{"compound": "ordered Ge2.5Si0.5C (11-20) surface", "space_group": "P3m1, no. 156", "system": "film 3.6 angstroms in thickness", "method": "DFT (PBE)", "calculated E_gap [eV]": 0.4}
{"compound": "ordered In0.25Al0.625Ga0.125As", "space_group": "Imm2, no. 44", "method": "AM05", "calculated E_gap [eV]": 0.7}
{"compound": "NdAu2Si2", "space_group": "I4/mmm", "method": "DFT (r2SCAN)", "remark": "not the ground state", "calculated E_gap [eV]": 0.0}
{"compound": "CuCo2 (001) surface", "space_group": "C2/m, no. 12", "system": "film 11.3 angstroms in thickness", "method": "DFT (LDA)", "calculated E_gap [eV]": 0.0}
{"compound": "CaSnO3", "space_group": "R-3", "method": "WC", "calculated E_gap [eV]": 3.1, "experiment": "band gap 4.4 eV (powder, optical absorption)"}
{"compound": "ordered Sn0.5Si0.25Ge0.25O2", "space_group": "Immm, no. 71", "method": "DFT (r2SCAN)", "calculated E_gap [eV]": 2.3}
{"compound": "RbO3Br (11-20) surface", "space_group": "R3m, no. 160", "system": "film 6.1 angstroms in thickness", "method": "PBE0@PBE", "calculated E_gap [eV]": 6.8}
{"compound": "Zn2CdO3", "space_group": "Imm2, no. 44", "method": "revPBE", "calculated E_gap [eV]": 0.3}
{"compound": "KH2N (100) surface", "space_group": "P42/ncm, no. 138", "system": "film 12.4 angstroms in thickness", "method": "DFT (PBE)", "calculated E_gap [eV]": 2.0}
{"compound": "4H diamond (carbon)", "space_group": "P63/mmc, no. 194", "system": "(0001) facet, H-terminated 4.1 Å slab", "method": "PW91", "calculated E_gap [eV]": 3.0, "experiment": "bulk C (diamond, Fd-3m): band gap 5.33 eV (indirect)"}
{"compound": "boron nitride (BN)", "space_group": "P-6m2, no. 187", "system": "two-dimensional structure, 1-layer", "method": "r²SCAN+rVV10", "calculated E_gap [eV]": 5.2, "experiment": "BN (P-6m2): optical gap 5.83 eV (film, 1 layer, UV-vis absorption)"}
{"compound": "ordered LiCl0.5Br0.5 (110) surface", "space_group": "P4/mmm, no. 123", "system": "film 21.4 angstroms in thickness", "method": "HSE06@PBE", "calculated E_gap [eV]": 6.5}
{"compound": "CdCl2", "space_group": "R-3m", "system": "sheet, 1 layer", "method": "DFT (LDA)", "calculated E_gap [eV]": 3.9, "experiment": "bulk CdCl2 (R-3m): band gap 6.4 eV (single crystal, near-normal-incidence reflectance)"}
{"compound": "B1 magnesium oxide (001) surface", "system": "film 8.4 angstroms in thickness", "method": "DFT (PBEsol)", "calculated E_gap [eV]": 3.6, "experiment": "bulk MgO (rock-salt, Fm-3m): band gap 8.0 eV (approximate value)"}
{"compound": "Ga3PN2", "space_group": "P-1", "method": "HSE06@PBE", "calculated E_gap [eV]": 1.3}
{"compound": "ordered Zr0.5Ti0.5S2", "space_group": "P21212, no. 18", "method": "WC", "calculated E_gap [eV]": 0.3}